{"formula": "CuLi₂KO₂", "sg": "I4mm, no. 107", "xc": "r2SCAN", "magnetic moment per atom [Bohr magnetons per atom]": 0.00}
{"formula": "GaMnLiF₆", "sg": "P4₂nm, no. 102", "xc": "r²SCAN+U", "mean atomic volume [Å^3/atom]": 11.3}
{"formula": "RbThSbSe", "sg": "R3m", "xc": "HSE06", "calculated energy gap [eV]": 1.42}
{"formula": "Co₂PO₄F", "sg": "I4₁/amd, no. 141", "xc": "r²SCAN+rVV10", "enthalpy of formation [eV atom⁻¹]": -1.99}
{"formula": "NiReO4", "sg": "P21/c", "xc": "r2SCAN", "maximum on-site magnetic moment [μB]": 1.55, "magnetisation μ_0M [T]": 0.25, "absolute value of the spin polarization at E_F [%]": 72, "lowest energy among non-FM spin configurations, referenced to FM [meV per magnetic atom]": 19}
{"formula": "GaI₃O₉", "sg": "P6₃, no. 173", "xc": "r2SCAN", "magnetic moment per atom [Bohr magnetons per atom]": 0.00}
{"formula": "AlMn₁₂Lu₁₀C₁₈", "sg": "I-43m, no. 217", "case": "double counting: fixed, kelvin: 600", "xc": "PBEsol+DMFT at 600 K with a fixed double counting, paramagnetic", "DMFT-calculated electronic gap of the paramagnet [eV]": 0.0, "ratio of the DMFT effective mass to the band mass": 1.5, "Sommerfeld coefficient γ per formula unit from DMFT [mJ/(mol K²)]": 69.9, "largest long-lived local moment along one axis in paramagnetic DMFT [μB]": 0.4, "maximum DMFT instantaneous local moment √⟨m_z²⟩ [μB]": 1.94}
{"formula": "NiTi(OH)6", "sg": "R3", "xc": "r²SCAN+U+rVV10", "mean atomic volume [Å^3/atom]": 7.6}
{"formula": "V₂LiO₅", "sg": "P2₁/m, no. 11", "xc": "r²SCAN+U", "mean atomic volume [Å^3/atom]": 13.2, "expt.": "V2LiO5 (Cmcm): volume 12.53 Å³/atom (diffraction)"}
{"formula": "Pt₃MgO₆", "sg": "Cmmm, no. 65", "xc": "r²SCAN+U", "enthalpy of formation [eV atom⁻¹]": -1.22}
{"formula": "CoW₂ScB₄", "sg": "Immm, no. 71", "xc": "PBE", "enthalpy of formation [eV atom⁻¹]": -0.33}
{"formula": "VZn₂N₃", "sg": "Cmc2₁, no. 36", "xc": "r2SCAN", "enthalpy of formation [eV atom⁻¹]": -0.59}
{"formula": "CoFe₅B₂", "sg": "I4/mcm, no. 140", "xc": "r2SCAN", "enthalpy of formation [eV atom⁻¹]": -0.10}
{"formula": "HgAgCs₂F₆", "sg": "I4/mmm, no. 139", "xc": "r2SCAN", "D_calc [g/cm3]": 6.03, "formation energy with respect to competing phases [meV/atom]": 4, "cohesive energy of the solid [eV atom⁻¹]": 3.14}
{"formula": "Cr₄SrO₆", "sg": "P2₁/m, no. 11", "xc": "r²SCAN+U", "enthalpy of formation [eV atom⁻¹]": -2.36}
{"formula": "β-SnF2", "sg": "P212121", "xc": "r²SCAN+rVV10", "mean atomic volume [Å^3/atom]": 17.0, "expt.": "volume 18.11 Å³/atom (diffraction)"}
{"formula": "CuCsCl₂", "sg": "Pa-3, no. 205", "xc": "HSE06", "calculated energy gap [eV]": 4.92}
{"formula": "BaLaHg4", "sg": "P6/mmm", "xc": "r2SCAN", "magnetic moment per atom [Bohr magnetons per atom]": 0.00}
{"formula": "Hg₃AsSeBr", "sg": "P3, no. 143", "xc": "r²SCAN+rVV10", "calculated energy gap [eV]": 1.93}
{"formula": "BiRaLi", "sg": "P6₃/mmc, no. 194", "xc": "r²SCAN+rVV10", "D_calc [g/cm3]": 6.91, "formation energy with respect to competing phases [meV/atom]": -62, "cohesive energy of the solid [eV atom⁻¹]": 2.89}
{"formula": "Bi₃Ba₅Br", "sg": "P6₃/mcm, no. 193", "xc": "PBE", "D_calc [g/cm3]": 6.20, "formation energy with respect to competing phases [meV/atom]": -25, "cohesive energy of the solid [eV atom⁻¹]": 3.27, "DOS at the Fermi level [per eV per atom]": 0.00}
{"formula": "FeKSi₂O₆", "sg": "Fdd2, no. 43", "xc": "r²SCAN+U", "maximum on-site magnetic moment [μB]": 3.83, "magnetisation μ_0M [T]": 0.00, "lowest energy among non-FM spin configurations, referenced to FM [meV per magnetic atom]": -5}
{"formula": "Mg₂LiPCl₂", "sg": "P-3m1, no. 164", "xc": "r²SCAN+rVV10", "calculated energy gap [eV]": 2.76}
{"formula": "double perovskite NbAlCa₂O₆", "xc": "HSE06", "enthalpy of formation [eV atom⁻¹]": -3.10}
{"formula": "TcSi₂", "sg": "Fm-3m, no. 225", "xc": "r2SCAN", "D_calc [g/cm3]": 5.55, "formation energy with respect to competing phases [meV/atom]": 576, "cohesive energy of the solid [eV atom⁻¹]": 5.15, "DOS at the Fermi level [per eV per atom]": 0.78}
{"formula": "Cs2CrCl6", "sg": "Fm-3m", "xc": "r²SCAN+U+rVV10", "D_calc [g/cm3]": 3.44, "formation energy with respect to competing phases [meV/atom]": 55}
{"formula": "Gd₃S₅", "sg": "P1, no. 1", "xc": "PBE", "magnetic moment per atom [Bohr magnetons per atom]": 0.00}
{"formula": "ordered Rb₀.₅K₁.₅PtC₂", "sg": "P6₃mc, no. 186", "xc": "r2SCAN", "enthalpy of formation [eV atom⁻¹]": -0.14}
{"formula": "ZrTaW", "sg": "Imma", "xc": "PBE", "magnetic moment per atom [Bohr magnetons per atom]": 0.00}
{"formula": "Rb₂SbBrCl₄", "sg": "C2, no. 5", "xc": "DD-RSH-CAM with spin-orbit coupling", "calculated DD-RSH-CAM direct–fundamental gap difference E_g,dir − E_g [eV]": 0.09}
{"formula": "Ti₄Cd₉LiCl₂₆", "sg": "R3, no. 146", "xc": "r²SCAN+U+rVV10", "remark": "the magnetic order is undecided", "magnetic moment per atom [Bohr magnetons per atom]": 0.11}
{"formula": "CoO2", "sg": "Cmcm", "xc": "r²SCAN+U", "enthalpy of formation [eV atom⁻¹]": -0.67}